Calculated properties

## CsCl$_2$ (No. 139), barium dopant on a cesium site, 1 in 10
PBEsol results
remark: doubtful
computed widest band gap in the vicinity of the Fermi level: 1.127 eV

## Ba$_2$Sr$_2$Ge$_2$AsSe$_7$ (No. 1), middle pair
HISS results
computed widest band gap in the vicinity of the Fermi level: 1.680 eV
computed HOMO-LUMO gap: 1.680 eV

## HfFe4Ge6 (I-42m), Ta substituting for Hf, 1 in 4
HSE06 results
computed widest band gap in the vicinity of the Fermi level: 0.475 eV
computed HOMO-LUMO gap: 0.000 eV

## BeCd$_3$Te$_4$ (No. 215)
PBEsol results
computed widest band gap in the vicinity of the Fermi level: 1.216 eV
computed HOMO-LUMO gap: 1.216 eV

## V$_2$CdBr$_6$, 2D form
HISS results
computed widest band gap in the vicinity of the Fermi level: 4.605 eV
computed HOMO-LUMO gap: 4.605 eV
maximum local spin moment: 2.757 Bohr magnetons

## ScAg$_2$GaS$_4$ (No. 82), neutral silver vacancy (site 1 of 2), 32-atom cell
HSE06 results
computed widest band gap in the vicinity of the Fermi level: 2.911 eV
computed HOMO-LUMO gap: 0.000 eV

## Pb$_3$SnS$_4$ (No. 166), neutral tin on the lead site (site 1 of 2), 32-atom cell
HSE06 results
computed widest band gap in the vicinity of the Fermi level: 0.467 eV
computed HOMO-LUMO gap: 0.467 eV

## Ge5Si7 (Pm), P substituting for Si (site 3 of 7), 1 in 14
HSE06 results
computed widest band gap in the vicinity of the Fermi level: 0.641 eV
computed HOMO-LUMO gap: 0.000 eV

## Cu$_2$B$_2$SSe$_3$ (No. 5), tellurium dopant on a sulfur site, 1 in 4
DD-RSH-CAM results
computed widest band gap in the vicinity of the Fermi level: 2.583 eV
computed HOMO-LUMO gap: 2.583 eV

## ScSbSe$_3$, 2D form
r2SCAN+rVV10 results
computed widest band gap in the vicinity of the Fermi level: 0.951 eV
computed HOMO-LUMO gap: 0.951 eV

## Cd$_4$SSe$_2$Te (No. 28), neutral tellurium on the selenium site (site 2 of 2), 32-atom cell
HSE06 results
computed widest band gap in the vicinity of the Fermi level: 1.312 eV
computed HOMO-LUMO gap: 1.312 eV

## Zr3GeO8 (I-42m), Ru substituting for Zr (8-fold site), 1 in 6
r2SCAN results
computed widest band gap in the vicinity of the Fermi level: 1.110 eV
computed HOMO-LUMO gap: 0.931 eV

## AgAlO$_2$ (No. 194), cobalt dopant on an aluminum site, 1 in 8
HSE06 results
computed widest band gap in the vicinity of the Fermi level: 2.792 eV
computed HOMO-LUMO gap: 2.792 eV
experimental value: undoped AgAlO2 (Pna21): band gap = 2.95 eV (powder)

## SrCaPI (R3m)
PBEsol results
computed widest band gap in the vicinity of the Fermi level: 1.466 eV
computed HOMO-LUMO gap: 1.466 eV

## wolframite-type MgWO4 (P2/c), Co substituting for Mg, 1 in 8
HSE06 results
computed widest band gap in the vicinity of the Fermi level: 4.055 eV
computed HOMO-LUMO gap: 4.055 eV
net μ$_{spin}$ per cell: 3 Bohr magnetons
maximum local spin moment: 2.704 Bohr magnetons
experimental value: MgWO4 (P2/c): optical gap = 4.17 eV (at an unstated temperature, by ultraviolet–visible spectroscopy, on a sample made by solid-state reaction)

## cinnabar-type HgSe, nickel dopant on a mercury site, 1 in 12
r2SCAN50 results
computed widest band gap in the vicinity of the Fermi level: 3.341 eV
computed HOMO-LUMO gap: 3.341 eV
experimental value: undoped HgSe (F-43m): band gap = 0.0 eV (zero-gap material)